DFT results

Q: What does r²SCAN give for NbMo3N4 (P-6m2) ((10-10)-plane biaxial strain: -2%)?
A: The theoretical band gap E_g is 0.00 eV.

Q: What does PET-OMat-S (machine-learned potential) give for HfZrNi6 (P-6m2)?
A: The formation energy from the elements is -0.50 eV atom⁻¹.

Experimentally, unstrained LaAlO3 (R-3c) has a band gap of 5.6 eV (single crystal, optical measurement).
Task: estimate the HSE06@PBE result for cubic lanthanum aluminium oxide (ε_[110] = -2%, uniaxial).
Answer: theoretical minimum direct band gap 5.113 eV

Task: estimate the GGA-PBEsol result for copper chromium disulfide (P-3m1) (remark: doubtful: it includes the strain energy of another functional's geometry).
Answer: formation energy from the elements -0.48 eV atom⁻¹

Q: What does optB88-vdW give for Fe3Co2Pt (P4/mmm)?
A: The net magnetization is 1.95 μ_B/atom.

Task: estimate the LDA result for InGaSe2 (P-6m2).
Answer: theoretical band gap E_g 0.28 eV

In the lab, Pd (Fm-3m) shows a volume of 14.75 Å³/atom (diffraction).
Task: estimate the GGA-PBEsol result for fcc palladium.
Answer: volume per atom 14.6 Å³ per atom

Task: estimate the PBE+D3(BJ) result for Ge4S7Se (P3m1).
Answer: formation energy from the elements -0.31 eV atom⁻¹